{"compound": "WHf4C2N3", "space_group": "I4mm", "method": "PBEsol", "remark": "without LO-TO splitting", "highest optical phonon frequency at Γ [cm-1]": 703}
{"compound": "CuGeF4", "space_group": "C2/c", "system": "on the lattice of MnGeF4", "method": "HSE06", "remark": "doubtful", "hole eff. mass (directional harmonic avg.) [m_0]": 3.308}
{"compound": "Ge2SnSeTe2", "space_group": "Immm", "method": "PET-OMat-S (machine-learned potential)", "remark": "without LO-TO splitting", "highest optical phonon frequency at Γ [cm-1]": 120}
{"compound": "MgSc2GeO6", "space_group": "R3", "method": "PBEsol", "G_VRH [GPa]": 84.62, "isotropic Young's modulus in the Voigt–Reuss–Hill (VRH) scheme [GPa]": 217.4, "elastic tensor component C11 [GPa]": 316.1, "elastic tensor component C12 [GPa]": 148.8, "elastic tensor component C13 [GPa]": 95.55}
{"compound": "Hf4Se5S3", "space_group": "Pm", "system": "46% unlike-species pairs, Pm ordering", "method": "r2SCAN+D3(BJ)", "E_form [eV/atom]": -1.67}
{"compound": "Ga2CuFe", "space_group": "P4/mmm", "system": "uniaxially strained by +1.2% along [001]", "method": "PBEsol", "lattice constant a [Å]": 3.918, "unit-cell edge length c [Å]": 3.249, "D_calc [g/cc]": 8.617, "average nearest-neighbor distance [Å]": 2.545, "minimum first-shell distance around Fe [Å]": 2.545, "longest Fe–neighbour distance in the first coordination sphere [Å]": 2.771}
{"compound": "Pt3S4", "space_group": "R-3m", "system": "at 1 GPa", "method": "PBEsol", "DOS near E_F (about ±0.2 eV) [states/eV per atom]": 0.313}
{"compound": "FeZr2Hf4As2", "space_group": "Amm2", "system": "uniaxially strained by -2% along [010]", "method": "PBEsol", "atomic volume [Å³/atom]": 18.2}
{"compound": "Ga6Hf10N", "space_group": "P-31m", "method": "PET-MAD-S 1.6 (machine-learned potential)", "bulk modulus K [GPa]": 113}
{"compound": "VLi3O4", "space_group": "P2/c", "system": "uniaxially strained by -1% along [010]", "method": "PET-MAD-S 1.6+D3(BJ) (machine-learned potential)", "atomic volume [Å³/atom]": 8.2, "experimental value": "unstrained VLi3O4 (Pmn21): volume 10.65 Å³/atom (diffraction)"}
{"compound": "AlFe6Si", "space_group": "P4/mmm", "method": "r2SCAN", "magnetic moment [Bohr magnetons per atom]": 1.81, "experimental value": "Fe3Al0.5Si0.5 (alloy, Fm-3m): saturation moment per atom 1.18 μB (spontaneous magnetisation at 300 K, vibrating sample magnetometer)"}
{"compound": "InNbTaC", "space_group": "P-3m1", "method": "MACE-MPA-0 (machine-learned potential)", "G_VRH [GPa]": 82.99, "isotropic Young's modulus in the Voigt–Reuss–Hill (VRH) scheme [GPa]": 213.8, "elastic tensor component C11 [GPa]": 294.0, "elastic tensor component C12 [GPa]": 107.4, "elastic tensor component C13 [GPa]": 109.5, "elastic tensor component C33 [GPa]": 270.8}
{"compound": "BiI2", "space_group": "C2/m", "method": "rev-vdW-DF2", "G_VRH [GPa]": 6.48, "isotropic Young's modulus in the Voigt–Reuss–Hill (VRH) scheme [GPa]": 16.68, "Hill-averaged Poisson ratio": 0.286}
{"compound": "CsTlTaCl6", "space_group": "P3m1", "system": "-1.5% biaxial strain in the (0001) plane", "method": "MACE-MPA-0 (machine-learned potential)", "remark": "doubtful: it relaxed to a cell whose proportions differ from the given one's by over 8%", "atomic volume [Å³/atom]": 32.8}
{"compound": "IrMn", "space_group": "P4/mmm", "system": "+0.5% biaxial strain in the (001) plane", "method": "r2SCAN", "magnetic moment [Bohr magnetons per atom]": 0.00}
{"compound": "InGaB5Sb7", "space_group": "R3m", "method": "HSE06", "computed band gap [eV]": 0.00}